compound	symmetry	system	functional	result	expt.
Pb3Hg5S8	P3m1	-	GAM	calculated electronic band gap 0.5 eV	-
Ba₂LaO₆Ru	R3̄	under uniaxial strain of +1% in the [0001] direction	HSE06	average volume per atom 16 Å³/atom	unstrained Ba2LaO6Ru (P-1): volume = 15.59 Å³/atom (diffraction)